Benchmark for C5H10N2S5 (P-1)

Volume. Calculations give 11.75 Å³/atom with r²SCAN+rVV10. In the lab it is 12.41 Å³/atom (293 K, diffraction).